* AgCu6Si (space group P-6m2): r2SCAN energy of formation 0.0 eV per atom
* Bi2Sb2STe5 (space group R3m): r2SCAN+rVV10 energy of formation -0.2 eV per atom
* hexagonal LiBeP (space group P6₃/mmc): r2SCAN energy of formation -0.7 eV per atom
* rhombohedral NaRhS₂ (space group R3̄m): LDA energy of formation -0.9 eV per atom
* tetragonal Li₂BrClF₈ (space group P4̄): r2SCAN+D3(BJ)-ATM (remark: doubtful: it relaxed to a cell whose proportions differ from the given one's by over 8%) energy of formation -1.6 eV per atom
* chalcopyrite magnesium germanium phosphide: SevenNet-0 (machine-learned potential) energy of formation -0.3 eV per atom
* CsAuS (space group Cmcm): PBEsol energy of formation -0.8 eV per atom
* BaAu5 (space group P6/mmm): WC energy of formation -0.5 eV per atom
* tetragonal Cs₄TeSe (space group P4/mmm): vdW-DF3-opt2 energy of formation -1.1 eV per atom
* KNa3SiCN4 (space group Cm): PET-OMat-S (machine-learned potential) energy of formation -0.3 eV per atom
* orthorhombic CaYPd₆Au₄ (space group Immm): optB86b-vdW (remark: doubtful: it includes the strain energy of another functional's geometry) energy of formation -0.5 eV per atom
* monoclinic Li₂MgGeS₂Se₂ (space group C2): r2SCAN energy of formation -1.1 eV per atom
* tetragonal Bi₃O₄Br (space group P4/mmm): BEEF-vdW energy of formation -1.3 eV per atom
* orthorhombic Zr₂V₂SnGe (space group Imma): PET-MAD-S 1.6 (machine-learned potential) energy of formation -0.5 eV per atom
* trigonal Co₃PtNi₂ (space group P3m1): LDA (remark: doubtful: it includes the strain energy of another functional's geometry) energy of formation 0.1 eV per atom
* Cu2GeSe3 (space group Cc): r2SCAN energy of formation -0.3 eV per atom [expt.: formation enthalpy = -170 kJ/mol, or -0.3 eV per atom (at 298 K, by electromotive force measurements)]
* tetragonal Lu₄Ti₂MgZnN₂ (space group I4/mmm): HSE06 energy of formation -0.7 eV per atom
* rhombohedral HfTeF₂ (space group R3m): rev-vdW-DF2 energy of formation -2.5 eV per atom
* triclinic NaMgBO₃ (space group P1̄): SevenNet-0 (machine-learned potential) energy of formation -2.4 eV per atom
* tetragonal Ca₂YMg₃ (space group P4/mmm): HSE06 (remark: doubtful: it includes the strain energy of another functional's geometry) energy of formation -0.1 eV per atom
* Cd3HgZn2Se6 (space group P1): vdW-DF-C09 (remark: doubtful: it includes the strain energy of another functional's geometry) energy of formation -0.5 eV per atom
* hexagonal Nb₂NiAl₃ (space group P6₃/mmc): HSE06 energy of formation -0.6 eV per atom
* tetragonal CsIn₄I₅ (space group I4/m): PBEsol energy of formation -0.8 eV per atom
* Cu2CdSiTe2S2 (space group Fmm2): r2SCAN energy of formation -0.4 eV per atom
* orthorhombic Pb₃S₂Se (space group Immm): MS1 energy of formation -0.5 eV per atom
* orthorhombic Nb₂S₅ (space group Fdd2): r2SCAN energy of formation -0.8 eV per atom
* L12 ZrPt₃: PBEsol energy of formation -1.1 eV per atom [expt.: ZrPt3 (P63/mmc): formation enthalpy = -552 kJ/mol (298 K)]
* HgZnTe2 (space group P-4m2): PBEsol energy of formation -0.3 eV per atom
* monoclinic PtAuBi₃ (space group P2₁/m): PBEsol energy of formation -0.1 eV per atom
* tetragonal Nb₁₀FeCo (space group I4/mmm): PET-OMat-S (machine-learned potential) energy of formation 0.0 eV per atom
* hexagonal Sc₃Zr (space group P6̄m2): RPA@r2SCAN (remark: doubtful: it includes the strain energy of another functional's geometry) energy of formation 0.0 eV per atom
* Ca2PdPtH8 (space group C2/m): HSE06 energy of formation -0.5 eV per atom